## potassium fluoride KF (space group #225), uniaxial strain ε = +1% along [001]
r2SCAN+D3(BJ)-ATM results
total (electronic + ionic) dielectric constant: 5.4
measured: unstrained KF (NaCl type, Fm-3m): static permittivity = 5.5 (infrared reflectivity oscillator fit)

## zirconium aluminum carbide Zr4Al3C6 (space group #194), uniaxial strain ε = +1.5% along [0001]
PBEsol results
computed E_gap: 0.00 eV

## 8H-ZnS
PBE results
computed E_gap: 2.21 eV
measured: band gap = 3.83 eV (8H)

## Zn5S4Te (space group #119)
LAK results
harmonic mean of the directional hole effective masses: 0.474 m_0

## Ga6PAs4Sb (space group #146)
PET-OMAD-S (machine-learned potential) results
C44: 29.52 GPa

## Ge2OF2 (space group C2/m)
rev-vdW-DF2 results
volume per atom: 16.2 Å^3/atom

## Sn7C (space group P-43m), -4.5% biaxial strain in the (001) plane
PET-OMat-S (machine-learned potential) results
lowest zone-centre optic mode frequency (negative when imaginary): 22.66 cm^-1

## B3 MgO, in the unit cell of ZnO
LDA results
nearest-neighbor distance averaged over all atoms: 1.950 Å
average distance from the Mg site to its 4 nearest neighbors: 1.950 Å

## Lu2Ge2O5 (space group #164), pressure: 1.5 GPa
HSE06@PBE results
computed E_gap: 1.58 eV

## intermetallic NiAu4 (space group #229)
PET-OMat-S (machine-learned potential) results
volume per atom: 19.5 Å^3/atom

## WGeSiS6 (space group P2)
LDA results
harmonic mean of the directional hole effective masses: 0.646 m_0

## LiNbO3-type LiTaO3, -3% (0001) biaxial strain
PBEsol results
a-axis length: 4.990 Å
unit-cell parameter c: 14.05 Å
density: 7.757 g/cm³
nearest-neighbor distance averaged over all atoms: 1.921 Å
distance from lithium to the closest atom in its first coordination shell: 1.965 Å
d_max from Li to its first coordination shell: 2.225 Å
measured: unstrained LiTaO3 (R3c): a = 5.15, c = 13.756 Å (298 K, powder XRD), density = 7450 kg/m³ (single crystal, trigonal 3m)

## YLuTa2O8 (space group P2), +1.2% biaxial strain in the (010) plane
MACE-MPA-0+D3(BJ) (machine-learned potential) results
strain energy E_s: 3.394 meV per atom
⟨σ_∥⟩ (tension positive): 3.677 GPa

## hafnium zirconium selenide Hf3ZrSe8 (space group #25)
SevenNet-0 (machine-learned potential) results
lowest zone-centre optic mode frequency (negative when imaginary): 50.54 cm^-1

## alpha-MnTe (space group #194), uniaxial ε_[0001] = -4.5%, ε_⊥ = 0
PET-OMat-S (machine-learned potential) results
remark: doubtful: it relaxed to a cell whose proportions differ from the given one's by over 8%
strain energy E_s: 12.05 meV per atom
uniaxial stress (+ tensile, − compressive): -3.627 GPa

## W4S5Se3 (space group #6), +1% (001) biaxial strain
GFN1-xTB (tight binding) results
remark: doubtful: it relaxed to a cell whose proportions differ from the given one's by over 8%
electron band mass: 0.68 m_0